Simulation summary

When HfTeSe [P2$_{1}$/m] is calculated with r2SCAN+D4, the ρ is 7.29 g/cm3 and the ΔE vs. competing phases is 8 meV/atom. Measurements on TiFe6Ge6 (P6/mmm) find an ordered moment of 1.68 μB (for Fe, 2 K, powder neutron diffraction). When TiFe$_{6}$Ge$_{6}$ [P6/mmm] is calculated with r2SCAN, the max. atomic moment is 2.51 Bohr magnetons, the magnetic polarization J is 0.00 T, the absolute DOS spin polarization at E$_{F}$ is 0.00 % and the lowest energy among non-FM spin configurations, referenced to FM is -31 meV per magnetic atom. When As$_{4}$S$_{5}$ [P2$_{1}$/m] is calculated with DD-r2SCANH with spin-orbit coupling, the calculated band gap E$_{g}$ is 2.9 eV. We ran r2SCAN on Ni5InAl4 [P4/mmm] and found that its bulk modulus B is 166 GPa.